Calculated properties

Q: What does PBEsol give for a (001) slab of PtRu6Ta5 in Immm (19.0 Å film)?
A: The near-Fermi-level density of states (DOS, window half-width ≈ 0.2 eV) is 0.623 states/eV per atom.

Task: estimate the HSE06 result for the (11-20) surface of LaTlSSe in R3m (4.3 Å film).
Answer: IP 5.36 eV

Task: estimate the rVV10 result for a 2D sheet of Ga2In6TeSe7 in Cm (2 layers) (remark: doubtful).
Answer: electron affinity χ 4.81 eV

Q: What does r2SCAN give for Cd3Mg2S4Se in Imm2?
A: The volume is 24.9 Å³ per atom.

Q: What does r2SCAN give for the neutral germanium vacancy in PtGeTe in P213 (24-atom cell, from the pure elements)?
A: The ΔE_f is 2.38 eV.

Task: estimate the vdW-DF2 result for the neutral hydrogen vacancy (site 1 of 2) in Li2H4O2BrI in Pmm2 (40-atom cell, from the pure elements).
Answer: ΔE_f 1.67 eV

Experiment gives PbTiO3 (P4mm) a volume of 12.62 Å³/atom (298 K, diffraction).
Task: estimate the PBEsol result for PTO in C2/m.
Answer: volume 13.6 Å³ per atom

In experiments on Zn3CdO4 (alloy, P63mc), the band gap is 2.46 eV (film, near-band-edge luminescence).
Task: estimate the HSE06 result for a (100) slab of Zn3CdO4 in I-42m (11.7 Å film).
Answer: calculated minimum direct band gap 1.514 eV